* Ca3BiI3 (P21/m): r2SCAN+rVV10 bulk modulus 21 GPa
* ordered AcAs0.2P0.8 (P63/mmc): r2SCAN+rVV10 density 7.00 g/cm³, energy above competing phases 40 meV/atom, cohesive energy 5.36 eV/atom
* LiCuSiS3 (P42/mnm): r2SCAN+rVV10 shear modulus 10 GPa, Young's modulus 29 GPa
* Pd4B (Fdd2): DFT (r2SCAN) density 10.61 g/cm³, energy above competing phases 14 meV/atom, cohesive energy 4.75 eV/atom, states at Fermi level 0.34 per eV per atom
* Ta2FeCoGeSb (I212121), (101) surface, no spin: r2SCAN+rVV10 surface energy 2.74 J/m2
* Y2MgSe4 spinel: the study of doping limits (r2SCAN, against HSE06's band edges) p-type doping limit above the valence-band top 0.26 eV, n-type doping limit below the conduction-band bottom -0.74 eV, higher doping limit 0.26 eV
* BaGeO3 (P21/c): DFT (r2SCAN) shear modulus 25 GPa, Young's modulus 66 GPa
* CrSi2N4 (R3m): DFT (r2SCAN) density 3.88 g/cm³, energy above competing phases 142 meV/atom, cohesive energy 5.52 eV/atom
* LaRu (Cmcm), (010) surface: DFT (r2SCAN) surface energy 0.65 J/m2
* BiTaO5 (Cc): DFT (r2SCAN) energy of formation -1.92 eV/atom
* SrCa2F6 (P-3m1), ion: Mn2+: r2SCAN+U, scaled to measurement energy of Mn²⁺'s emission from r2SCAN+U 2.47 eV
* Y2Be2O5 (C2/c), (11-2) slab: DFT (r2SCAN) (remark: may be polar) surface energy 1.48 J/m2
* Ni3RhTe8 (R-3), (3-1-21) surface: DFT (r2SCAN) surface energy 0.38 J/m2
* CsPdPtGe2 (F222), (001) slab, slab: large: DFT (r2SCAN) adsorption energy of CO by r2SCAN -0.35 eV
* GeSe (Cmcm): hybrid DFT (HSE06) calculated least direct gap 1.13 eV; vs experimental value: GeSe (Pnma): smallest direct gap = 1.15 eV (single crystal, room-temperature absorption)
* CsHg4In2Ga3Se6S6 (P1): DFT (r2SCAN) volume 27.1 Å³/atom